{"compound": "rhombohedral UO2Cl2", "space_group": "R-3m", "method": "HSE06+D3(BJ)", "volume [Å^3/atom]": 19, "experiment": "UO2Cl2 (Pnma): volume 20.99 Å³/atom (diffraction)"}
{"compound": "YScTa2Ir4Sb2P2", "space_group": "Pm", "method": "r²SCAN", "volume [Å^3/atom]": 19}